formula & symmetry & system & method & remark & volume [Å^3/atom] & experiment \\
\hline
ordered Ta1.5Nb1.5Zn & R32, no. 155 & (1,1) superlattice & SevenNet-0 (machine-learned potential) & - & 17.3 & - \\
Na2SrCaSb2 & P-4m2, no. 115 & (2,2) superlattice & r2SCAN meta-GGA & - & 35.2 & - \\
MoPt2 & I4/mmm, no. 139 & - & EAM (force field) & - & 15.3 & MoPt2 (Immm): volume = 15.06 Å³/atom (diffraction) \\
NaLiLaBiSe4 & Pm, no. 6 & (2,2) superlattice & DFT (PBEsol) & - & 25.6 & - \\
HfTiWAl2Ga & Cm, no. 8 & (1,1) superlattice & PET-OMat-S (machine-learned potential) & - & 16.9 & - \\
GdNiGe & P6_3/mmc, no. 194 & - & PET-OMat-S (machine-learned potential) & doubtful: it relaxed to a cell whose proportions differ from the given one's by over 8% & 19.1 & - \\
hexagonal Y2O3 & P-3m1, no. 164 & - & DFT (PBEsol) & - & 13.2 & Y2O3 (Ia-3): volume = 14.91 Å³/atom (diffraction) \\
Ta4MnP & P4/mcc, no. 124 & - & DFT (PBEsol) & - & 15.5 & - \\
Ag2SnAsSe4 & P1, no. 1 & - & DFT (PBEsol) & - & 21.7 & - \\
Re2S2TeSe & P-4m2 & 2 + 2 superlattice & PET-MAD-S 1.6 (machine-learned potential) & - & 20.1 & - \\
NbMoS4 & R3m, no. 160 & (1,1) superlattice & r2SCAN+D3(BJ) & - & 18.4 & - \\
WMoAs2Br2 & P3m1, no. 156 & - & r2SCAN+D3(BJ) & - & 20.4 & - \\
WPtAl & P4/nmm, no. 129 & - & MACE-MPA-0 (machine-learned potential) & - & 15.5 & - \\
Ca2Cu2BiSb & P-4m2, no. 115 & (1,1) superlattice & r2SCAN+D4 & - & 23.4 & - \\
La2Ir3NiAs2P2 & P2, no. 3 & (2,2) superlattice & r2SCAN meta-GGA & - & 17.8 & - \\
NbVFe & Pmmn & 2 + 2 superlattice & DFT (PBEsol) & - & 13.4 & - \\